First-principles data

CmSI (Pmmn) was studied in r²SCAN+rVV10, where its largest atomic moment equals 6.68 μB, its magnetisation equals 0.00 T and its lead of parallel spins over the best other order equals -15 meV per magnetic atom.
Within r2SCAN meta-GGA, vanadium tungsten oxide (VWO₄) (Pbcn) (remark: the magnetic order is undecided) is found to have a largest atomic moment of 1.67 μB, a magnetisation of 0.00 T, a size of the spin polarisation at Fermi level of 0.00 % and a lead of parallel spins over the best other order of -16 meV per magnetic atom.
Within r2SCAN meta-GGA, the Mo-Co-Ni compound MoCo₃Ni₃ (P6₃/m) is found to have a largest atomic moment of 1.97 μB, a magnetisation of 0.00 T, a size of the spin polarisation at Fermi level of 0.00 % and a lead of parallel spins over the best other order of -6 meV per magnetic atom.
YMn3O5 (R-3m) was studied in r2SCAN meta-GGA, where its largest atomic moment equals 3.93 μB and its magnetisation equals 0.00 T.
Within r2SCAN meta-GGA, the Mg-Ti-Nb compound MgTiNb₂ (Pm) is found to have a largest atomic moment of 0.87 μB, a magnetisation of 0.00 T, a size of the spin polarisation at Fermi level of 0.00 % and a lead of parallel spins over the best other order of -7 meV per magnetic atom.
Within r2SCAN meta-GGA, YCoC (P42/mmc) is found to have a largest atomic moment of 1.38 μB, a magnetisation of 0.00 T, a size of the spin polarisation at Fermi level of 0.00 % and a lead of parallel spins over the best other order of -66.8 meV per magnetic atom.
nickel manganese titanium nitride (NiMnTi₂N₄) (Pc) was studied in r2SCAN meta-GGA, where its largest atomic moment equals 3.87 μB, its magnetisation equals 0.00 T and its lead of parallel spins over the best other order equals -86.5 meV per magnetic atom.
barium vanadium selenide (Ba₂V₂Se₅) (C2/m) was studied in r2SCAN meta-GGA, where its largest atomic moment equals 1.81 μB, its magnetisation equals 0.00 T and its lead of parallel spins over the best other order equals -15 meV per magnetic atom.
ruthenium copper silicide (Ru₂Cu₄Si) (Cmc2₁) was studied in r2SCAN meta-GGA (remark: the magnetic order is undecided), where its largest atomic moment equals 0.80 μB, its magnetisation equals 0.00 T, its size of the spin polarisation at Fermi level equals 0.00 % and its lead of parallel spins over the best other order equals -3 meV per magnetic atom.
the Mn-Fe-Al compound Mn₃FeAl₄ (P4/mmm) was studied in r2SCAN meta-GGA, where its largest atomic moment equals 3.15 μB, its magnetisation equals 0.06 T, its size of the spin polarisation at Fermi level equals 18 % and its lead of parallel spins over the best other order equals -38 meV per magnetic atom.
Within r2SCAN meta-GGA, Ba2TaO5 (P1) (remark: the magnetic order is undecided) is found to have a largest atomic moment of 0.32 μB, a magnetisation of 0.02 T and a lead of parallel spins over the best other order of 0.0 meV per magnetic atom.
Within r2SCAN meta-GGA, lithium calcium nickel oxide (LiCa₆Ni₃O₁₂) (R32) (remark: the magnetic order is undecided) is found to have a largest atomic moment of 1.89 μB, a magnetisation of 0.14 T and a lead of parallel spins over the best other order of -3 meV per magnetic atom.
Sr3Fe2B4C4AsP (Aea2) was studied in GGA-PBEsol (remark: the magnetic order is undecided), where its largest atomic moment equals 0.45 μB, its magnetisation equals 0.00 T, its size of the spin polarisation at Fermi level equals 0.00 % and its lead of parallel spins over the best other order equals -3 meV per magnetic atom.
When CrB2 (P6/mmm) is measured, the ordered moment is 0.5 μB (for Cr, in a cycloidal order, by neutron scattering, on a very thin sample). Within r2SCAN meta-GGA, CrB2 (Cmmm) (remark: the magnetic order is undecided) is found to have a largest atomic moment of 2.04 μB, a magnetisation of 0.98 T, a size of the spin polarisation at Fermi level of 58 % and a lead of parallel spins over the best other order of 1 meV per magnetic atom.
copper zinc oxide (CuZnO₂) (Pnnm) was studied in r²SCAN+U, where its largest atomic moment equals 0.65 μB, its magnetisation equals 0.00 T and its lead of parallel spins over the best other order equals -10.1 meV per magnetic atom.
Within r2SCAN meta-GGA, Sr9LaNi5O20 (I4) (remark: the magnetic order is undecided) is found to have a largest atomic moment of 0.46 μB, a magnetisation of 0.03 T, a size of the spin polarisation at Fermi level of 43 % and a lead of parallel spins over the best other order of 0.0 meV per magnetic atom.
As measured, CuRh2O4 (I41/amd) has an ordered moment of 0.56 μB (for Cu, reduced by quantum fluctuations, at 4 K, by neutron diffraction, on a powder). tetragonal CuRh₂O₄ was studied in r²SCANh, where its largest atomic moment equals 0.63 μB, its magnetisation equals 0.00 T and its lead of parallel spins over the best other order equals -6 meV per magnetic atom.
Within r2SCAN meta-GGA, barium manganese chromium fluoride (BaMn₂Cr₂F₁₂) (P4̄m2) is found to have a largest atomic moment of 4.11 μB, a magnetisation of 0.72 T and a lead of parallel spins over the best other order of 2.5 meV per magnetic atom.
Within r²SCAN+rVV10, zinc iron gold selenide (ZnFeAuSe₃) (P1) is found to have a largest atomic moment of 3.47 μB, a magnetisation of 0.00 T, a size of the spin polarisation at Fermi level of 44 % and a lead of parallel spins over the best other order of -240 meV per magnetic atom.
Within r²SCAN+U, BaTi2O4 (Immm) is found to have a largest atomic moment of 0.63 μB, a magnetisation of 0.00 T and a lead of parallel spins over the best other order of -66 meV per magnetic atom.
iron ruthenium oxide (FeRuO₄) (Cmmm) was studied in r2SCAN meta-GGA, where its largest atomic moment equals 3.63 μB, its magnetisation equals 0.40 T and its lead of parallel spins over the best other order equals 101 meV per magnetic atom.
Within r²SCAN+U, MnHf3Mo8O32 (R-3m) (remark: the magnetic order is undecided) is found to have a largest atomic moment of 2.48 μB, a magnetisation of 0.03 T and a lead of parallel spins over the best other order of 0.0 meV per magnetic atom.
Within r2SCAN meta-GGA, Cu7O6 (P2/m) is found to have a largest atomic moment of 0.58 μB, a magnetisation of 0.00 T and a lead of parallel spins over the best other order of -34.5 meV per magnetic atom.
CoMnBO₅ (P1̄) was studied in r²SCAN+U (remark: the magnetic order is undecided), where its largest atomic moment equals 2.53 μB, its magnetisation equals 0.00 T and its lead of parallel spins over the best other order equals -14 meV per magnetic atom.